* B2 AlRu (Pm-3m): LDA volume 12.9 Å³ per atom [measured: volume = 13.39 Å³/atom (diffraction)]